Within DFT-PBE, Cs2NiF6 (Fm-3m) is found to have a volume of 20.8 Å³/atom.
Within DFT-PBE, Ti3AlC (Pm-3m) is found to have a volume of 14.6 Å³/atom.
lithium thiogallate (I-42d) was studied in DFT-PBEsol, where its volume equals 19.7 Å³/atom. In experiments on LiGaS2 (Pna21), the volume is 20.01 Å³/atom (diffraction).
Within SevenNet-0 (machine-learned potential), LuAuGe (P63mc) is found to have a volume of 20.4 Å³/atom. When it is measured, the volume is 19.68 Å³/atom (diffraction).
MgZnSe2 (P3m1) was studied in DFT-PBEsol, where its volume equals 24.3 Å³/atom.
Within DFT-PBEsol, strontiofluorite (strontium fluoride) is found to have a volume of 16.0 Å³/atom. As measured, it has a volume of 15.54 Å³/atom (diffraction).
Within GFN1-xTB (tight binding), c-boron arsenide ((111) in-plane biaxial strain of -0.8%) is found to have a volume of 12.9 Å³/atom. In the lab, unstrained BAs (F-43m) shows a volume of 13.63 Å³/atom (diffraction).
Within DFT-r2SCAN, CaPd2As2 (I4/mmm) is found to have a volume of 19.0 Å³/atom.
Within SevenNet-0 (machine-learned potential), CaZn2Sb2 (P-3m1) is found to have a volume of 26.3 Å³/atom. When it is measured, the volume is 25.50 Å³/atom (diffraction).
Within DFT-PBE, CrB-type tantalum monoboride is found to have a volume of 11.4 Å³/atom. Measurements on TaB (Cmcm) find a volume of 11.21 Å³/atom (diffraction).
RhIrAgCu (P3m1) was studied in revPBE, where its volume equals 14.9 Å³/atom.
Within DFT-PBEsol, HfMoTi2N4 (I-4m2) is found to have a volume of 10.0 Å³/atom.
B2 MoW (Pm-3m) was studied in PET-OMAD-S (machine-learned potential), where its volume equals 15.5 Å³/atom.
Within PET-OMat-S (machine-learned potential), zinc germanium nitride (R-3m) ((0001) in-plane biaxial strain of -2.4%) is found to have a volume of 9.5 Å³/atom. As measured, unstrained ZnGeN2 (Pna21) has a volume of 11.40 Å³/atom (diffraction).
BaCd (Pm-3m) was studied in PET-OMAD-S (machine-learned potential), where its volume equals 35.8 Å³/atom.
Ti2CuAl (P4/mmm) was studied in DFT-PBE, where its volume equals 15.2 Å³/atom.